compound & symmetry & system & theory & remark & result & expt. \\
\hline
Mn$_{3}$Pt & P4mm & - & DFT-PBEsol & not the ground state & density of states within about 0.4 eV of the Fermi energy 1.080 states/eV per atom; ω$_{max}$(Γ) of the simulation cell 276.4 1/cm; max. atomic spin moment m$_{s}$ 2.297 μB & Mn3Pt (phase not stated): ordered moment 3 μB (for Mn, triangular structure, neutron diffraction) \\
Cd$_{3}$Zn$_{3}$S$_{4}$Te$_{2}$ & P3m1 & - & PET-OMat-S (machine-learned potential) & - & shear modulus (VRH average) 19.39 GPa; Young's modulus (Voigt–Reuss–Hill average) 51.47 GPa; elastic tensor component C$_{11}$ 77.41 GPa; elastic tensor component C$_{12}$ 38.88 GPa; elastic tensor component C$_{13}$ 31.00 GPa; elastic tensor component C$_{33}$ 90.32 GPa & - \\
Ca$_{3}$W$_{2}$As$_{6}$ & I4/mmm & - & DFT-PBEsol & without LO-TO splitting & top zone-centre optical mode 314 1/cm & - \\
In3IrAu2 & P4/mmm & on the lattice of Mg3IrAu2 & DFT-PBEsol & without LO-TO splitting & top zone-centre optical mode 197 1/cm & - \\
KPd$_{2}$P$_{2}$ & I4/mmm & - & BEEF-vdW & - & minimum optical phonon frequency ω$_{min}$ at the Γ point (imaginary modes negative) 76.65 1/cm & - \\
ordered ZnSe$_{0.5}$Te$_{0.5}$ & Pmc2$_{1}$ & - & DFT-PBEsol & without LO-TO splitting & top zone-centre optical mode 214 1/cm & - \\
Li$_{2}$MgSnTe$_{4}$ & P2/m & - & PET-OMat-S (machine-learned potential) & - & shear modulus (VRH average) 16.16 GPa; Young's modulus (Voigt–Reuss–Hill average) 41.07 GPa; Poisson's ratio from the Hill-averaged bulk and shear moduli 0.271; longitudinal sound velocity v$_{l}$ (polycrystalline) 3.159 km s⁻¹; polycrystalline transverse sound velocity 1.771 km s⁻¹; θ$_{D}$ from the mean sound velocity 195.9 K & - \\
ScCu$_{2}$GaO$_{4}$ & P$\bar{3}$m1 & +1.5% biaxial strain parallel to (0001) & DFT-HSE06 & - & computed band gap E$_{g}$ 2.37 eV & - \\
ordered Rb$_{0.5}$K$_{1.5}$S & P$\bar{4}$m2 & - & DFT-r2SCAN & - & hole effective mass (harmonic mean over directions) 3.018 m0 & - \\
YFe$_{2}$Ga$_{2}$C & P4/mmm & - & PBEsol+DMFT & - & max. long-lived d moment (PM state) 0.456 μB; largest instantaneous d-shell moment m$_{inst}$ 1.787 μB; QP mass enhancement 1.438 & - \\
Cd$_{3}$Nb$_{2}$O$_{8}$ & C2/m & - & MACE-MPA-0 (machine-learned potential) & - & volume per atom 15.2 Å³ per atom & - \\
MgCd4O5 & I-4 & - & DFT-PBEsol & - & heat of formation -1.33 eV per atom & - \\
NbS2 & R-3m & at 1 GPa & rVV10 & without LO-TO splitting & top zone-centre optical mode 380 1/cm & NbS2 (3-layer polytype, R3m) at ambient pressure: highest zone-centre phonon 450 cm⁻¹ (Raman spectroscopy) \\
Cu4ZrS4 & I-42m & +1.6% biaxial strain in the (110) plane & MACE-MPA-0 (machine-learned potential) & - & strain-induced change in total energy 3.765 meV per atom; half-trace of the in-plane stress tensor (compression negative) 1.945 GPa & - \\
SrLiBi & P6$_{3}$/mmc & - & mTASK & - & electron band mass 0.41 m0 & - \\
Au$_{3}$Cu & I4/mmm & -1.2% biaxial strain parallel to (100) & r2SCAN+D4 & - & density of states within about 0.2 eV of the Fermi energy 0.272 states/eV per atom; mean carrier speed at the Fermi energy 11.76 10⁵ m/s; strain-induced change in total energy 0.406 meV per atom; half-trace of the in-plane stress tensor (compression negative) -0.592 GPa & - \\
ZrRu$_{2}$Ge & Fm$\bar{3}$m & - & DFT-PBEsol & - & K$_{0}$ 229 GPa & - \\
LiRh & P$\bar{6}$m2 & - & DFT-PBEsol & - & density of states within about 0.2 eV of the Fermi energy 0.834 states/eV per atom; isotropically averaged Drude plasma energy 7.183 eV; intraband plasma energy for polarisation parallel to the basal plane 8.786 eV; directionally averaged resistivity–mean free path product 7.278 10⁻¹⁶ Ω m²; product of resistivity and electron mean free path in the ab plane 4.867 10⁻¹⁶ Ω m² & - \\
Ni2GeO4 & Fd-3m & - & vdW-DF2 & - & max. atomic spin moment m$_{s}$ 1.574 μB & ordered moment 2.2 μB (cubic, for Ni, 4.2 K) \\
ordered Cd$_{0.75}$Hg$_{0.25}$Se$_{0.25}$Te$_{0.75}$ & R3m & - & vdW-DF2 & - & volume per atom 38.0 Å³ per atom & - \\
ordered HgS$_{0.5}$Se$_{0.25}$Te$_{0.25}$ & Cm & - & DFT-PBEsol & - & volumetric mass density 7.863 g/cc; lattice parameter b 4.315 angstrom; lattice parameter β (conventional cell) 117.4 °; mean Hg-site bond distance (CN = 4) 2.646 angstrom & - \\
Si3GeSn2 & I-4m2 & +2% biaxial strain in the (001) plane & GFN1-xTB (tight binding) & - & strain-induced change in total energy 5.148 meV per atom; half-trace of the in-plane stress tensor (compression negative) 1.567 GPa & - \\
RhPtNiAl3 & P3m1 & -4.5% biaxial strain in the (0001) plane & DFT-HSE06 & - & computed band gap E$_{g}$ 0.00 eV & - \\
Ta$_{2}$ZrC$_{3}$ & Immm & - & MACE-MPA-0 (machine-learned potential) & - & heat of formation -0.76 eV per atom & - \\
half-Heusler ZrNiGe & F$\bar{4}$3m & +3% biaxial strain in (001), no Poisson relaxation & DFT (LDA) & - & strain-induced change in total energy 31.11 meV per atom; half-trace of the in-plane stress tensor (compression negative) 9.969 GPa & - \\
MgBe$_{3}$Se$_{4}$ & P$\bar{4}$3m & - & DFT (LDA) & - & volume per atom 18.6 Å³ per atom & - \\
NiCu$_{2}$ & P$\bar{3}$m1 & - & DFT-r2SCAN & - & lattice parameter a 2.493 angstrom; cell parameter along the c axis 6.143 angstrom; volumetric mass density 9.332 g/cc; average nearest-neighbor distance 2.489 angstrom; distance from nickel to the closest atom in its first coordination shell 2.489 angstrom; maximum first-shell bond length around nickel 2.493 angstrom & - \\
Pd3Au & I4/mmm & - & DFT-PBEsol & - & volume per atom 15.1 Å³ per atom & - \\
TaWTiRu & F-43m & - & DFT-PBEsol & without LO-TO splitting & top zone-centre optical mode 290 1/cm & - \\
Zn3S2Se & R3m & +4.5% biaxial strain in the (0001) plane & DFT-HSE06 & - & computed E$_{g}$ (direct) 2.644 eV & - \\
SrHfNb$_{2}$O$_{8}$ & P$\bar{3}$m1 & constrained to the SrHfV$_{2}$O$_{8}$ lattice & r2SCAN+D3(BJ) & - & computed band gap E$_{g}$ 4.74 eV & - \\
Fr2CuCl5 & P4/mmm & - & DFT-r2SCAN & without LO-TO splitting & top zone-centre optical mode 291 1/cm & - \\